## trigonal SiSSe (P3m1)
rev-vdW-DF2 results
arithmetic mean of the Voigt and Reuss shear moduli: 29.18 GPa
Hill-averaged Young's modulus: 71.51 GPa
single-crystal elastic constant C11: 175.0 GPa
single-crystal elastic constant C12: 41.69 GPa
single-crystal elastic constant C13: 10.27 GPa

## trigonal CrTiNbN<sub>3</sub> (P3m1), -3% biaxial strain parallel to (0001)
PBE results
spin polarization near the Fermi level: 1.79 %
highest spin magnetic moment among all atomic sites: 2.335 μ_B
mean in-plane stress σ<sub>∥</sub> (positive = tensile): -15.41 GPa

## tetragonal Cd<sub>2</sub>SeTe (P-4m2), -2.4% biaxial strain parallel to (001)
PBE+D3(BJ) results
lowest zone-center optical phonon frequency (negative if imaginary): 29.59 cm-1

## tetragonal TaNbSe<sub>8</sub> (P422)
PBEsol results
remark: without LO-TO splitting
highest-frequency Γ mode without LO–TO splitting: 264 cm-1

## rocksalt scandium(III) nitride (Fm-3m)
PBE results
average volume per atom: 11.5 Å3/atom
experimental value: volume 11.46 Å³/atom (diffraction)

## Pd3P2S8 (P-3m1), +3% uniaxial strain along [1-100]
HSE06@PBE results
calculated direct band gap: 2.726 eV

## orthorhombic CaNi<sub>2</sub>Ga<sub>2</sub>Al (Cmcm)
PBE results
a: 9.798 Å
b-axis lattice constant: 7.872 Å
c: 5.159 Å

## rhombohedral Cs<sub>6</sub>OCl<sub>4</sub> (R-3c), +2% biaxial strain parallel to (0001)
PBE results
a: 13.85 Å
c: 16.77 Å
D<sub>calc</sub>: 3.416 g/cm³
mean nearest-neighbour (NN) spacing: 3.144 Å
shortest center-to-vertex distance in the Cl coordination polyhedron: 3.467 Å
distance from chlorine to the furthest atom in its first coordination sphere: 3.958 Å
experimental value: unstrained Cs6OCl4 (R-3c): a = 13.247, c = 16.58 Å (diffraction)

## SrPbTi2O6 (P4/mmm), P4/mmm order with 33% unlike pairs
PET-MAD-S 1.6+D3(BJ) (machine-learned potential) results
remark: doubtful: the cell's symmetry or starting geometry may have kept it from a lower structure
total-energy difference E − E(ordered I-42m): -0.009 meV atom⁻¹

## orthorhombic Pd<sub>3</sub>Nb<sub>2</sub>S<sub>8</sub> (Pbam)
PET-OMat-S+D3(BJ) (machine-learned potential) results
lowest zone-center optical phonon frequency (negative if imaginary): 33.90 cm-1

## orthorhombic titanium monosilicide (Cmmm), -1.6% biaxial strain parallel to (010)
PBEsol results
a: 3.573 Å
b-axis lattice constant: 4.203 Å
c: 3.725 Å
D<sub>calc</sub>: 4.509 g/cm³
mean nearest-neighbour (NN) spacing: 2.581 Å
shortest center-to-vertex distance in the Si coordination polyhedron: 2.581 Å
experimental value: unstrained TiSi (orthorhombic, Pnma): density 4.34 g/cm³ (printed as specific gravity)

## orthorhombic Hf<sub>3</sub>VSi<sub>8</sub> (C222)
PBE results
DOS within ~0.4 eV of E<sub>F</sub>: 0.292 states/eV per atom

## alpha-copper indium selenide, ε = -3% along [001], all other strain components zero
MACE-MPA-0+D3(BJ) (machine-learned potential) results
strain-induced change in total energy: 5.319 meV atom⁻¹
σ (uniaxial, tension positive): -2.367 GPa

## RuO4 (C2/c), -1.5% biaxial strain in the (100) plane
PET-MAD-S 1.6+D3(BJ) (machine-learned potential) results
average volume per atom: 14.9 Å3/atom

## trigonal Mg<sub>2</sub>SSe (P3m1), ε = +2% along [0001], all other strain components zero
r2SCAN+D3(BJ) results
calculated direct band gap: 3.446 eV

## cubic LiCa<sub>2</sub>Ga (Fm-3m)
MACE-MPA-0 (machine-learned potential) results
longitudinal wave speed c<sub>L</sub> in a polycrystal: 4.586 km s⁻¹
shear sound speed (polycrystalline): 2.845 km s⁻¹
Debye characteristic temperature from elastic data: 314.6 K

## tetragonal CaAgCoAs<sub>2</sub> (I-4m2)
MACE-MPA-0 (machine-learned potential) results
average volume per atom: 19.2 Å3/atom

## Sn2GeSi (Pmm2), -2.25% uniaxial strain along [100]
PBE results
average volume per atom: 28.4 Å3/atom

## trigonal Mn<sub>2</sub>TeSe (P3m1), FM
optB88-vdW results
average volume per atom: 29.1 Å3/atom

## Bi2SeTe2, sheet, +2% uniaxial strain in its plane, at right angles to a shortest lattice vector
r2SCAN results
CBM effective mass: 0.12 mₑ

## tetragonal NaYAsBr (P4/mmm), -1% biaxial strain parallel to (001)
LDA results
calculated E<sub>gap</sub>: 0.00 eV

## hexagonal SrAuAs (P6<sub>3</sub>/mmc), -1.5% biaxial strain parallel to (10-10)
vdW-DF-C09 results
strain-induced change in total energy: 4.044 meV atom⁻¹
mean in-plane stress σ<sub>∥</sub> (positive = tensile): -1.831 GPa

## cubic Rb<sub>3</sub>Bi (Fm-3m), +1.5% uniaxial deformation along [111]
PBE+D3 results
strain-induced change in total energy: 0.584 meV atom⁻¹
σ (uniaxial, tension positive): 0.281 GPa

## tetragonal aluminium orthophosphate (I-4), ε = +2.4% along [110], all other strain components zero
GLLB-SC results
CBM effective mass: 0.61 mₑ

## orthorhombic Sn<sub>2</sub>SiGeO<sub>8</sub> (Immm), (001) biaxial strain, ε<sub>∥</sub> = +3%, ε<sub>⊥</sub> = 0
PBE0@PBE results
calculated E<sub>gap</sub>: 2.72 eV

## PtZnSn2 (P-3m1)
SevenNet-0 (machine-learned potential) results
remark: without LO-TO splitting
highest-frequency Γ mode without LO–TO splitting: 222 cm-1

## TiSi3C4 (P3m1)
LDA results
CBM effective mass: 1.00 mₑ

## tetragonal GaAl<sub>2</sub>As<sub>3</sub> (I-4m2), +2% uniaxial deformation along [001]
PBEsol results
a: 3.990 Å
c: 17.35 Å
D<sub>calc</sub>: 4.190 g/cm³
mean nearest-neighbour (NN) spacing: 2.463 Å
shortest center-to-vertex distance in the Al coordination polyhedron: 2.463 Å
distance from aluminum to the furthest atom in its first coordination sphere: 2.466 Å

## monoclinic Cu<sub>5</sub>S<sub>4</sub>Te (Cm)
r2SCAN+D4 results
remark: doubtful: it includes the strain energy of another functional's geometry
formation energy from the elements: -0.25 eV per atom

## orthorhombic HfTi<sub>2</sub>TaO<sub>8</sub> (Cmmm)
CHGNet 0.3.0 (machine-learned potential) results
arithmetic mean of the Voigt and Reuss shear moduli: 62.81 GPa
Hill-averaged Young's modulus: 168.8 GPa
ν<sub>VRH</sub>: 0.344
longitudinal wave speed c<sub>L</sub> in a polycrystal: 6.157 km s⁻¹
shear sound speed (polycrystalline): 3.006 km s⁻¹
Debye characteristic temperature from elastic data: 444.0 K

## hexagonal CoNi<sub>4</sub>Cu<sub>5</sub> (P-6m2)
PET-OMat-S (machine-learned potential) results
remark: without LO-TO splitting
highest-frequency Γ mode without LO–TO splitting: 279 cm-1

## MgCdSn2O6 (Pmn21), -1.5% biaxial strain in the (001) plane
MACE-MPA-0 (machine-learned potential) results
average volume per atom: 11.7 Å3/atom